Computed values

Compound, Space group, System, Functional, Remark, Result, measured
SnGe2, I41/amd, "(001) surface, 18.0 Å film, hydrogen-capped", PET-MAD-S 1.6 (machine-learned potential), -, excess energy per unit surface area vs. the bulk and free H2 molecules 0.598 J/m2, -
Au4PtSc5(110) surface, "P4/mmm, #123", film thickness 4.7 Å, r2SCAN+SOC, doubtful: it includes the strain energy of another functional's geometry, surface energy 1.22 J/m2, -
FeB4, Pnnm, "(001) surface, 9.0 Å film", LDA, -, calculated energy band gap 0.00 eV, "bulk FeB4 (Pnnm): band gap = 0 eV (a metal, no gap)"
ordered CdSn0.5Ge0.5P1.5As0.5, "P1, #1", -, PET-OMat-S+D3(BJ) (machine-learned potential), -, bulk modulus B0 63 GPa, -